First-principles data

crystal, space group, case, theory, remark, volume [Å³ per atom], experimental value
ordered Mg0.2Hg0.8S0.2Te0.8, "Imm2, No. 44", -, PBEsol+D3, -, 31, -
Na4BaBi2, R-3m, -, r²SCAN, -, 33, -
TiAuB, Cmcm, -, LDA, -, 12, -
AlB2-type hafnium diboride, "P6/mmm, No. 191", uniaxially strained by +3% along [11-20], TM, -, 10, unstrained HfB2 (P6/mmm): volume = 9.90 Å³/atom (diffraction)
ordered Cs0.5Na0.5MgSb0.25As0.75, "I4mm, No. 107", -, WC, -, 30, -
YCd2BiO6, "R3, No. 146", -, r²SCAN+rVV10, -, 14, -
MnCo7, "P4/mmm, No. 123", -, r²SCAN, doubtful, 11, -
Sc2GeS, "R-3m, No. 166", -, r²SCAN, -, 19, -